## monoclinic PtTaNbS4Se2 [#8]
LDA results
volume: 19 Å³/atom

## tetragonal GeScGaTe4 [#82]
r2SCAN results
volume: 35 Å³/atom

## tetragonal Y3AgZn2 [#123]
PET-MAD-S 1.6 (machine-learned potential) results
volume: 23 Å³/atom

## rhombohedral SrEuCa12 [#148]
MACE-MPA-0 (machine-learned potential) results
volume: 43 Å³/atom

## orthorhombic Pd3Cu5 [#65]
PBEsol results
volume: 13 Å³/atom

## hexagonal MnIr3 [#194]
PBEsol results
remark: not the ground state
volume: 13 Å³/atom

## rhombohedral CsRhSe2 [#160]
r2SCAN results
volume: 26 Å³/atom

## tetragonal aluminium sulfide [#109]
r2SCAN results
volume: 24 Å³/atom

## wolframite-type ScTaO4 [P2/c]
MACE-MPA-0 (machine-learned potential) results
volume: 12 Å³/atom

## monoclinic In2Se5 [#12]
rev-vdW-DF2 results
volume: 27 Å³/atom

## YPo [Fm-3m]
PET-MAD-S 1.6 (machine-learned potential) results
volume: 32 Å³/atom
lab value: volume 30.53 Å³/atom (diffraction)

## NiAs-type magnesium telluride [#194]
PBEsol results
volume: 26 Å³/atom
lab value: MgTe (P63mc): volume 33.00 Å³/atom (diffraction)

## triclinic Sr2Ni2As2N [#2]
MACE-MPA-0 (machine-learned potential) results
volume: 19 Å³/atom

## orthorhombic MoNi7 [#38]
r²SCAN+rVV10 results
volume: 11 Å³/atom

## hexagonal CuTiGe [#186]
r2SCAN results
volume: 14 Å³/atom

## orthorhombic Co2PtNi4 [#44]
PBEsol results
volume: 11 Å³/atom